STi [P-6m2] / PET-OMat-S (machine-learned potential) / average volume per atom: 14.9 Å3/atom; vs experiment: STi (R-3m): volume 14.86 Å³/atom (diffraction)
GaPt3Y4 [Pmm2], biaxial ε_∥ = +1%, (001) plane / HISS+SOC / average volume per atom: 22.7 Å3/atom
In2NiYb [Cmcm], uniaxial [010] strain of -1% / PBEsol / average volume per atom: 20.1 Å3/atom; vs experiment: unstrained In2NiYb (Cmcm): volume 21.08 Å³/atom (diffraction)
AgCoNi6 [P2/m] / r²SCAN / average volume per atom: 11.4 Å3/atom
Pb3S2Se4Sn3 [P-3m1] / HSE06 / average volume per atom: 27.8 Å3/atom
IrMnNiV [Pmmm] / LDA / average volume per atom: 11.6 Å3/atom
Mo3NiPt2Si3 [P3m1] / LDA / average volume per atom: 15.8 Å3/atom
InO4Ta [Cmcm] / HSE06 / average volume per atom: 15.0 Å3/atom; vs experiment: InO4Ta (P2/c): volume 11.98 Å³/atom (diffraction)
AlInS2 [R-3m] / SCAN+rVV10 / average volume per atom: 20.1 Å3/atom
Mg2MnO6W [P21/c], FM ordering / PBEsol / average volume per atom: 10.4 Å3/atom
Fe2GeMn2Sc4Si3 [Pm], biaxial ε_∥ = -3%, (010) plane / MACE-MPA-0 (machine-learned potential) (remark: doubtful: it relaxed to a cell whose proportions differ from the given one's by over 8%) / average volume per atom: 15.0 Å3/atom
Br6Cs2MgPd [I4/mmm] / r²SCAN / average volume per atom: 32.8 Å3/atom
Hf3TiO8 [I-42m] / HSE06 / average volume per atom: 10.9 Å3/atom
CrNi6Sn [P4/mmm], +2% uniaxial strain along [001] / r²SCAN / average volume per atom: 11.8 Å3/atom
LaLi3Al2 [P6/mmm], -0.5% uniaxial strain along [11-20] / PBEsol / average volume per atom: 20.6 Å3/atom
CSe2 [Cmce] / rev-vdW-DF2 / average volume per atom: 28.1 Å3/atom
CHf2In MAX phase / PBEsol / average volume per atom: 17.2 Å3/atom
Ga3Li [Cmmm] / PBEsol / average volume per atom: 16.5 Å3/atom
Pd4Si4Ti3 [Immm] / PBEsol / average volume per atom: 14.7 Å3/atom
Ca2O3Y [P-3m1] / PBEsol / average volume per atom: 13.4 Å3/atom
BiNbO4 [C2/c], biaxial ε_∥ = -0.75%, (010) plane / PBEsol / average volume per atom: 12.9 Å3/atom; vs experiment: unstrained BiNbO4 (P-1): volume 13.55 Å³/atom (diffraction)
Br2ILi [P63/mmc] / WC / average volume per atom: 30.8 Å3/atom
C3H6N10O3 [P1], 6 GPa / r2SCAN+D3(BJ) / average volume per atom: 7.8 Å3/atom; vs experiment: C3H6N10O3 (P1) at ambient pressure: volume 9.53 Å³/atom (296 K, diffraction)
Sn5Ge6C [P3m1] / PET-OMAD-S (machine-learned potential) / average volume per atom: 25.6 Å3/atom
Ir8Ni [I4/mmm], biaxial ε_∥ = +2%, (110) plane / GFN1-xTB (tight binding) / average volume per atom: 15.4 Å3/atom
BaGd2Se3 [P-3m1] / PBEsol (remark: not the ground state) / average volume per atom: 26.9 Å3/atom
Mo3Nb4V2 [P-3m1], biaxial ε_∥ = +1%, (0001) plane / r²SCAN / average volume per atom: 16.3 Å3/atom
C30H16N9 [P-1], 2 GPa / BEEF-vdW (remark: doubtful) / average volume per atom: 10.8 Å3/atom; vs experiment: C30H16N9 (P-1) at ambient pressure: volume 11.43 Å³/atom (100 K, diffraction)
AuSr2Zn [P21/m], biaxial ε_∥ = -1.5%, (001) plane / r²SCAN / average volume per atom: 30.0 Å3/atom
AlAs2PSb2 [P3m1], 3 GPa / PET-OMat-S (machine-learned potential) / average volume per atom: 27.8 Å3/atom
Cr2Au3Cu [P4/mmm] / PET-OMat-S (machine-learned potential) (remark: not the ground state) / average volume per atom: 16.2 Å3/atom
Ge2Ta [Pnma] / PET-OMAD-S (machine-learned potential) / average volume per atom: 16.6 Å3/atom; vs experiment: Ge2Ta (P6222): volume 15.79 Å³/atom (diffraction)